Computed values

Crystal & Space group & Case & Method & Remark & Mean atomic volume [A^3/atom] & lab value \\
\hline
AlWO$_{4}$ & Immm, #71 & at 20 GPa & PBEsol & doubtful: the cells may differ in a second way, such as a distortion that only some of them made, so their differences needn't come from the stated change & 9.4 & AlWO4 (C2/m) at ambient pressure: volume = 9.78 Å³/atom (diffraction) \\
MnNb$_{5}$ & P4/mmm, #123 & - & r2SCAN & - & 16.7 & - \\
MoNb$_{2}$O$_{8}$ & Cmm2, #35 & (001)-plane biaxial strain: +2% & PBEsol & - & 14.3 & - \\
AlNaSe$_{2}$ & I-42d, #122 & -0.8% [110] uniaxial strain & r2SCAN & - & 26.2 & unstrained AlNaSe2 (C2/c): volume = 24.88 Å³/atom (diffraction) \\
TaTi$_{3}$C$_{3}$ & Cmcm, #63 & (010)-plane biaxial strain: +0.8% & r2SCAN & - & 11.7 & - \\
GeTiO3 & P4mm & - & r2SCAN & - & 12.6 & - \\
Ti3C2Si & P63/mmc & - & PBEsol & - & 11.7 & volume = 11.96 Å³/atom (diffraction) \\
PbCo$_{4}$Sc$_{5}$ & P4/mmm, #123 & - & HSE06 & doubtful: it relaxed to a cell whose proportions differ from the given one's by over 8% & 18.1 & - \\
Al$_{2}$PtRu & P4/mmm, #123 & - & vdW-DF & - & 14.5 & - \\
InPd$_{3}$ & Pm-3m, #221 & - & rSCAN & - & 16.0 & - \\
RhAs & P6$_{3}$/mmc, #194 & - & PBEsol & - & 15.9 & RhAs (Pnma): volume = 15.09 Å³/atom (diffraction) \\
In$_{5}$BAlN$_{7}$ & R3m, #160 & - & PBEsol & - & 10.9 & - \\
In$_{8}$Cd & I4/mmm, #139 & - & PBEsol & - & 24.7 & - \\
Hg4SSe2Te & Pmm2 & - & Stillinger-Weber (force field) & - & 28.6 & - \\
SnTiAgS$_{4}$ & Imma, #74 & - & PBEsol & - & 20.7 & - \\
Ga$_{4}$Au$_{3}$PdY$_{2}$ & P-4m2, #115 & - & HSE06 & - & 19.4 & - \\
Sn$_{8}$Ir & P-62m, #189 & - & SG4 & - & 24.7 & - \\
Ni3Ti-type Pt$_{3}$Ti & - & (0001)-plane biaxial strain: -1% & PET-OMAD-S (machine-learned potential) & - & 14.6 & unstrained Pt3Ti (P-3m1): volume = 14.61 Å³/atom (diffraction) \\
ZnGeAs2 & P-4m2 & - & PBEsol & - & 22.4 & ZnGeAs2 (I-42d): volume = 22.40 Å³/atom (diffraction) \\
NbSn$_{2}$TiS$_{8}$ & P3m1, #156 & - & r2SCAN+D3(BJ) & - & 21.1 & - \\
Cd2Hg3ZnS6 & Cm & at 4 GPa & PET-OMat-S (machine-learned potential) & - & 23.9 & - \\
Mn$_{2}$LaSiN & Cmcm, #63 & - & r2SCAN & - & 16.0 & - \\
Hf$_{2}$Si & I4/mcm, #140 & +1.5% [100] uniaxial strain & r2SCAN & - & 18.6 & - \\
Si$_{5}$Te$_{6}$ & C2/m, #12 & - & PBEsol & - & 24.3 & - \\
MgC2 & P42/mnm & -1.5% biaxial strain in the (100) plane & HSE06 & - & 12.5 & - \\
MnNa$_{2}$TeO$_{6}$ & R3, #146 & spin-unpolarized & r2SCAN & - & 11.9 & - \\
ordered CuIn$_{0.5}$Ga$_{0.5}$S$_{2}$ & I-42m, #121 & at 3 GPa & PET-OMAD-S (machine-learned potential) & - & 18.8 & - \\
InZr$_{3}$N$_{2}$ & P6$_{3}$/mmc, #194 & at 12 GPa & r2SCAN & - & 14.7 & - \\
AlCuF$_{4}$ & P-43m, #215 & - & SevenNet-l3i5 (machine-learned potential) & - & 14.3 & - \\
LiAgBa$_{2}$Te$_{2}$F$_{2}$ & P-4m2, #115 & - & PBEsol & - & 23.8 & - \\
HfTaSnTe6 & P3m1 & +3% uniaxial strain along [11-20] & rev-vdW-DF2 & - & 30.0 & - \\
Pt$_{5}$Sc$_{4}$Y & P4/mmm, #123 & - & MACE-MPA-0 (machine-learned potential) & - & 18.6 & - \\